| compound | space group | case | theory | remark | result | measured |
|---|---|---|---|---|---|---|
| SrCaNiGa | R3m, #160 | - | SevenNet-l3i5 (machine-learned potential) | - | volume 30 Å³/atom | - |
| Ir₃Co₂ | I4/mmm, #139 | - | PBEsol | - | volume 13 Å³/atom | - |
| Cd₂ICl₃ | Cm, #8 | - | HSE06 | doubtful: it includes the strain energy of another functional's geometry | energy of formation -1.1 eV/atom | - |
| zircon-type ScVO4 | I41/amd | - | PBEsol | - | elastic constant C44 27.56 GPa; highest zone-centre vibration of the computed cell 922.3 cm⁻¹; Poisson's ratio (Hill average) 0.367; longitudinal speed of sound in a polycrystal 7.678 km/s; transverse speed of sound in a polycrystal 3.521 km/s; elastic Debye temperature 521.0 K | - |
| Al3P2As | P3m1 | +2.25% biaxial strain in the (0001) plane, other dimensions held | LDA | - | calculated band gap 1.5 eV | - |
| RhPt5 | C2/m | - | optB88-vdW | - | volume 16 Å³/atom | - |
| KRbH₂F₄ | I422, #97 | under 2 GPa | r2SCAN | - | calculated smallest direct gap 8.071 eV | - |
| KNaCdO₂ | C2/m, #12 | - | PBEsol | - | bulk modulus 36 GPa | - |
| Ti₆Nb₃NiPd₂ | Cmmm, #65 | strained +2.25% in shear between [100] and [001] | PET-OMat-S (machine-learned potential) | - | energy relative to the unstrained cell 1.427 meV/atom; shear stress 1.232 GPa | - |
| ScPtRh₂ | P4/mmm, #123 | under 10 GPa | r2SCAN | - | lattice constant a 3.886 Å; lattice constant c 3.827 Å; density 12.81 g/cm³; mean distance to the nearest neighbour 2.727 Å; mean distance from the Rh site to its 12 nearest neighbours 2.734 Å | - |
| HgCdSSe | R3m, #160 | - | r2SCAN | - | lowest optical phonon at the zone centre (negative if imaginary) 25.73 cm⁻¹; mean lattice thermal conductivity at 300 K 1.385 W/(m K); lattice thermal conductivity across the c axis at 300 K 1.463 W/(m K); mean lattice thermal conductivity at 300 K with a single isotope of each element 1.396 W/(m K) | - |
| In3GaTeSeS2 | Cm | - | revPBE0+SOC | doubtful: it includes the strain energy of another functional's geometry | energy of mixing from Ga4TeSeS2 and In4TeSeS2 in the Cm structure 1.312 meV/atom | - |
| Na₂BiInS₄ | P2/m, #10 | - | r2SCAN | without LO-TO splitting | top optical phonon 281 cm-1 | - |
| dicobalt carbide | Pnnm, #58 | [100] axis strained uniaxially by +2.4% | MACE-MPA-0 (machine-learned potential) | - | volume 9 Å³/atom | unstrained Co2C (Pnnm): volume = 9.38 Å³/atom (diffraction) |
| BaSrTe₂ | P4/mmm, #123 | - | PBEsol | - | lowest optical phonon at the zone centre (negative if imaginary) 43.18 cm⁻¹; mean lattice thermal conductivity at 300 K 5.659 W/(m K); lattice thermal conductivity across the c axis at 300 K 5.906 W/(m K); lattice thermal conductivity along the c axis at 300 K 5.164 W/(m K); mean lattice thermal conductivity at 300 K with a single isotope of each element 5.774 W/(m K) | - |
| Be₂PN₃ | Cmc2₁, #36 | [001] axis strained uniaxially by -0.75% | PBEsol | - | lowest optical phonon at the zone centre (negative if imaginary) 316.3 cm⁻¹; mean electronic relative permittivity 4.667; long-wavelength refractive index (mean over directions) 2.160 | - |